First-principles data

LaAlF₆ in No. 225, [110] axis strained uniaxially by -2%
functional: rSCAN
remark: doubtful
harmonic average of the effective mass of holes over crystal directions: 5.720 m_0

AgAu₃Ga₄O₈ in No. 166, constrained to the AgAu₃In₄O₈ lattice
functional: hybrid DFT (HSE06)
average distance from each atom to its closest neighbor: 2.114 angstrom
average of the 6 shortest interatomic distances from the Ga site: 2.139 angstrom

AgPbSeF in No. 129
functional: hybrid DFT (HSE06)
remark: doubtful
average electron effective mass: 0.30 m_0

YGe₃ in No. 139
functional: HISS
DOS within ~0.4 eV of EF: 0.346 states/eV per atom

LaCoGe₃ in No. 107, +2% (001) biaxial strain
functional: DFT (r2SCAN)
mean atomic volume: 19.0 Å³/atom
measured: unstrained LaCoGe3 (I4mm): volume 18.67 Å³/atom (diffraction)

anti-ThCr2Si2-type Gd₂BiO₂
functional: PET-OMat-S (machine-learned potential)
mean atomic volume: 21.4 Å³/atom

Ti₂SnS₆ in No. 164
functional: HLE16
harmonic average of the effective mass of holes over crystal directions: 1.289 m_0

Zn₃Se₂Te in No. 119, [100] axis strained uniaxially by +3%
functional: Stillinger-Weber (force field)
mean atomic volume: 25.0 Å³/atom

MgCdCoAs₂O₈ in No. 1, -0.8% (001) biaxial strain
functional: PBEsol+SOC
maximum spin magnetic moment on a single atom: 2.564 Bohr magnetons
highest atom-resolved orbital moment mL in absolute value: 0.152 Bohr magnetons

Al₈C₂S₇O in No. 8
functional: hybrid DFT (HSE06)
calculated Eg (direct): 3.157 eV

CuAgPO₃ in No. 7
functional: BEEF-vdW
average electron effective mass: 1.94 m_0

CoPt₇ in No. 225
functional: DFT-PBEsol
maximum spin magnetic moment on a single atom: 2.071 Bohr magnetons
magnetocrystalline anisotropy energy (positive for an easy axis): 0.000 meV per atom
magnetocrystalline anisotropy constant K (K > 0 for an easy axis): 0.000 MJ/m³
μ_orb of the most magnetic element: 0.029 Bohr magnetons
VRH Poisson's ratio: 0.354
polycrystalline longitudinal elastic wave velocity vl: 4.431 km/s

Cd₃ZnSe₄ in No. 160
functional: hybrid DFT (HSE06)
Debye temperature ΘD from the average sound velocity: 203.7 K

Sn2SSe3 in C2/m, C2/m order with 46% unlike pairs
functional: optB88-vdW
remark: doubtful: it includes the strain energy of another functional's geometry
energy per atom referenced to the Cm-ordered phase with 50% unlike pairs: 0.303 meV per atom

Ag3AsO4 in R3c, +0.5% uniaxial strain along [11-20]
functional: DFT (r2SCAN)
calculated bandgap energy: 0.34 eV
measured: unstrained Ag3AsO4 (P-43n): band gap 1.55 eV (powder, diffuse reflectance)

HfTaTeSSe₂ in No. 12, -1.6% (010) biaxial strain
functional: r2SCAN+D3(BJ)
mean atomic volume: 23.9 Å³/atom

ζ-Ta4C3 in R-3m
functional: DFT-PBEsol
mean atomic volume: 12.1 Å³/atom

LiNi5 in P-62m
functional: DFT-PBEsol
DOS within ~0.2 eV of EF: 1.449 states/eV per atom
near-EF spin polarization: -72.66 %
maximum spin magnetic moment on a single atom: 0.564 Bohr magnetons
magnetocrystalline anisotropy energy (positive for an easy axis): 0.071 meV per atom
magnetocrystalline anisotropy constant K (K > 0 for an easy axis): 1.089 MJ/m³
μ_orb of the most magnetic element: 0.043 Bohr magnetons

Ta₂Rh₂GaAl in No. 187
functional: DFT-PBEsol
bulk modulus: 212 GPa

VSe in No. 63
functional: DFT-PBEsol
mean atomic volume: 16.8 Å³/atom
measured: VSe (P63/mmc): volume 16.59 Å³/atom (diffraction)

LaPd₃B in No. 221
functional: DFT-PBEsol
DOS within ~0.2 eV of EF: 0.887 states/eV per atom

Fe₅Al₃ in No. 229, +2% (001) biaxial strain
functional: DFT (r2SCAN)
remark: doubtful
μ_orb of the most magnetic element: 0.048 Bohr magnetons
elastic strain energy: -9.553 meV per atom
average of the two in-plane principal stresses (tension taken as positive): -3.241 GPa

Ba2SrUO6 in R-3
functional: PBEsol+U+D4
remark: without LO-TO splitting
highest Γ-point phonon frequency: 725 1/cm

In₄GeSb₂Se in No. 121
functional: PET-MAD-S 1.6 (machine-learned potential)
heat of formation: -0.26 eV/atom